Sc2InAl2GaN6 in Pm, monoclinic
functional: r2SCAN+D3(BJ)-ATM
alloy formation enthalpy from the Pm parent compounds Sc2InGa3N6 and Sc2InAl3N6: 10.62 meV per atom

HfGe4SiN8 in R3m, rhombohedral
functional: PBEsol
bulk modulus: 222 GPa

ScZn3GaO6 in R3m, rhombohedral
functional: PBEsol
remark: doubtful
c-axis lattice thermal conductivity at 300 K: 8.445 W/(m K)

LiAuTe in F-43m, cubic
functional: PET-MAD-S 1.6 (machine-learned potential)
modulus of rigidity (Hill average): 18.41 GPa
polycrystalline Young's modulus (Hill): 49.79 GPa
C11: 67.47 GPa
C12: 50.29 GPa
C44: 30.49 GPa
VRH Poisson's ratio: 0.352

NaLiCdSiS2Se2 in P1, triclinic
functional: HISS
theoretical minimum direct band gap: 3.634 eV

HfPtSSe3 in P3m1, trigonal, biaxially strained by +4.5% in the (0001) plane, cell otherwise fixed
functional: HSE06+D3
average nearest-neighbor distance: 2.573 Å
shortest S–neighbor distance in the first coordination shell: 2.573 Å
maximum first-shell S–neighbour separation r_max: 2.573 Å

RbAu3S2 in P-3m1, trigonal, fixed CsAu3S2 cell
functional: HSE06
theoretical energy band gap: 3.14 eV

CH2ClF in P21, monoclinic, at a pressure of 2 GPa
functional: rVV10
V/N: 11.2 Å^3/atom
experimental value: CH2ClF (P21) at ambient pressure: volume = 13.39 Å³/atom (30 K, diffraction)